First-principles data

Within a learned potential, on a structure that the potential relaxed and DFT didn't, Cs2BeCrCl6 [P-1] is found to have a MLIP-relaxed volume (no DFT relaxation) of 27.64 Å³ per atom, an energy of formation ΔEf from a machine-learned interatomic potential at the geometry optimized with that potential rather than DFT of -1.919 eV per atom and a MLP-predicted formation energy with respect to competing phases for a structure relaxed by the MLP only, without DFT of 9 meV per atom.
CaGeB3 [Cmmm] was studied in PBE, where its mean atomic volume equals 13.5 Å³ per atom.
In experiments on K2Se (Fm-3m), the density is 2.29 g/cm³ and the cohesive energy is 2.7 eV per atom (heats of formation). Within r2SCAN+rVV10, antifluorite K2Se [Fm-3m] is found to have a calculated density of 2.35 g/cc, an energy relative to competing phases of -174 meV per atom and a cohesion energy of 2.81 eV per atom.
Within r²SCAN, CsCa(OH)3 [R3c] is found to have an E_f of -1.77 eV per atom.
ordered HgI0.5Cl0.5 [P3m1] was studied in r2SCAN+rVV10, where its mean atomic volume equals 32.1 Å³ per atom.
Within r²SCAN, NaCrFeP2 [P4/nmm] is found to have a magnetic moment per atom of 0.00 μB/atom.
Within HSEsol, Ba2SiSe4 [P21/m] is found to have an E_f of -1.67 eV per atom.
Within r²SCAN, KPt2O4 [I41/a] is found to have a calculated electronic band gap of 0.00 eV.
Mg2NiAl [C2/m] was studied in r²SCAN, where its calculated density equals 3.28 g/cc, its cohesion energy equals 3.12 eV per atom and its DOS at EF equals 0.33 per eV per atom.
Within PBE, beta-KBiSe2 is found to have a magnetic moment per atom of 0.00 μB/atom.
UPt2 [I4/mmm] was studied in r²SCAN, where its E_f equals -0.96 eV per atom.
Measurements on ZnTe (P63mc) find a band gap of 2.3 eV (nanostructure, micro-photoluminescence of single nanowires at room temperature). Within HSE06, hexagonal ZnTe [P63mc] is found to have a calculated electronic band gap of 2.35 eV.